Computed values

Formula	Space group	System	Functional	Remark	Result	lab value
orthorhombic ordered Ge<sub>0.5</sub>Sn<sub>0.5</sub>O<sub>2</sub>	Cmmm, No. 65	-	HSE03	-	theoretical lowest direct bandgap 2.154 eV	-
orthorhombic MnFe<sub>2</sub>Pt<sub>3</sub>Ni<sub>6</sub>	Pmm2, No. 25	-	MACE-MPA-0 (machine-learned potential)	-	formation enthalpy -0.20 eV/atom	-
tetragonal ThPt<sub>2</sub>Ge<sub>2</sub>	P4/nmm, No. 129	-	PET-OMat-S (machine-learned potential)	-	minimum optical phonon frequency ω<sub>min</sub> at the Γ point (imaginary modes negative) 19.35 1/cm	-
monoclinic KLaCrO<sub>3</sub>	C2, No. 5	biaxial ε<sub>∥</sub> = +1.6%, (001) plane	PBEsol	-	lattice parameter along the a axis 5.352 Å; b 12.44 Å; lattice constant c 3.597 Å; volumetric mass density 5.206 g/cm³; mean NN distance 2.107 Å; shortest Cr–neighbor distance in the first coordination shell 1.929 Å	-
Ti3Sn	Pm-3m	-	PET-OMat-S (machine-learned potential)	-	volume per atom 18.0 A^3/atom	-
monoclinic MgLa<sub>2</sub>TiO<sub>6</sub>	P2<sub>1</sub>/c, No. 14	biaxial ε<sub>∥</sub> = +1.5%, (001) plane	PET-MAD-S 1.6 (machine-learned potential)	-	E(ε) − E(0) 4.578 meV/atom; avg. in-plane stress (+ = tension) 3.990 GPa	-
trigonal Cd<sub>3</sub>S<sub>2</sub>Se	P3m1, No. 156	-1% [0001] uniaxial strain	Stillinger-Weber (force field)	-	E(ε) − E(0) 0.790 meV/atom; longitudinal stress in uniaxial tension (+) or compression (−) -1.007 GPa	-
tetragonal Mg<sub>2</sub>SnZnO<sub>4</sub>	I4mm, No. 107	-	PBEsol	doubtful	hole conductivity effective mass (directional harmonic mean) 1.473 mₑ	-
tetragonal V<sub>2</sub>AlO<sub>4</sub>	I4<sub>1</sub>/amd, No. 141	biaxial ε<sub>∥</sub> = -1.5%, (001) plane	LDA	-	total magnetic moment per atom 0.00 μB/atom	-
rhombohedral chromium(III) sulfide	R-3, No. 148	+0.8% [0001] uniaxial strain	LDA	-	volume per atom 14.9 A^3/atom	-
body-centered cubic niobium	-	-	PBE	-	density of states N(E) averaged over approximately E<sub>F</sub> ± 0.2 eV 1.469 states/eV per atom; mean Fermi velocity ⟨v<sub>F</sub>⟩ 5.747 10⁵ m/s	-
monoclinic K<sub>2</sub>V<sub>4</sub>O<sub>9</sub>	C2/m, No. 12	-	r2SCAN	-	maximum local spin moment 1.140 μ_B	-
TaNbC2	R-3m	-	LDA	-	volumetric mass density 11.40 g/cm³; mean NN distance 2.210 Å	-
Cr2SiO4	Fddd	+3% uniaxial strain along [001]	PBE	-	total magnetic moment per atom 0.00 μB/atom	-
monoclinic LaYNb<sub>2</sub>O<sub>8</sub>	C2, No. 5	biaxial ε<sub>∥</sub> = +3%, (010) plane	PBEsol	-	m<sub>e</sub>* 1.24 mₑ	-
α-quartz GeO2	P3121	-	PBEsol	-	volume per atom 13.6 A^3/atom	volume 13.53 Å³/atom (diffraction)
cubic In<sub>6</sub>NI<sub>3</sub>	Fm-3m, No. 225	-	LAK	doubtful: it includes the strain energy of another functional's geometry	formation enthalpy 0.03 eV/atom	-
orthorhombic InB<sub>2</sub>N<sub>2</sub>P	Amm2, No. 38	-	mBJ	-	hole conductivity effective mass (directional harmonic mean) 1.504 mₑ	-
tetragonal ZrWN<sub>2</sub>	P4/mmm, No. 123	-	PBEsol	-	lattice parameter along the a axis 3.122 Å; lattice constant c 4.413 Å; volumetric mass density 11.70 g/cm³; mean NN distance 2.207 Å	-
tetragonal lithium fluoride	I4/mmm, No. 139	-	HSE06@PBE	-	theoretical energy gap 9.60 eV	LiF (Fm-3m): band gap 13.6 eV (direct, at zone centre)
cubic ordered HgTe<sub>0.75</sub>Se<sub>0.25</sub>	P-43m, No. 215	-0.8% [110] uniaxial strain	PET-OMAD-S (machine-learned potential)	-	volume per atom 33.1 A^3/atom	-
trigonal GeMoCSn	P3m1, No. 156	-	PBEsol	-	density of states N(E) averaged over approximately E<sub>F</sub> ± 0.2 eV 0.361 states/eV per atom; mean Fermi velocity ⟨v<sub>F</sub>⟩ 4.052 10⁵ m/s	-
monoclinic Gd<sub>2</sub>Ni<sub>3</sub>GeSi	P2<sub>1</sub>/c, No. 14	-	PBE+U	-	maximum local spin moment 6.960 μ_B	-
hexagonal zirconium diselenide	P6<sub>3</sub>/mmc, No. 194	-	GFN1-xTB (tight binding)	doubtful: it relaxed to a cell whose proportions differ from the given one's by over 8%	volume per atom 23.9 A^3/atom	-